DFT results

crystal, symmetry, case, theory, remark, result, expt.
rock-salt AgBr, -, -, DFT (r2SCAN), without LO-TO splitting, top zone-centre optical mode 82 cm^-1, "highest zone-centre phonon = 85 cm⁻¹ (25 K, far-infrared reflection)"
Au₄SnP₁₀, No. 160, -, DFT (r2SCAN), -, average second-order on-site IFC of Au atoms 83 N/m; average second-order on-site IFC of Sn atoms 102 N/m; average second-order on-site IFC of P atoms 217 N/m, -
LiSr₃As₂H, No. 62, for T = 600 K, DFT (r2SCAN), -, "lattice component of thermal conductivity (κl) 1.2 W m-1 K-1; kL (no isotope scattering) 1.2 W m-1 K-1; lattice thermal conductivity including grain-boundary scattering (100 nm grains) 1.0 W m-1 K-1; lattice heat diffusivity 0.73 mm²/s; volumetric heat capacity at constant volume 1.62 MJ/(m³ K); anharmonic linewidth/frequency (heat-capacity-weighted, %) 5.0", -
Hf₂Se, No. 194, -, DFT (r2SCAN), -, Tc (μ* = 0.10) 0.00 K; Tc (μ* = 0.16) 0.00 K, -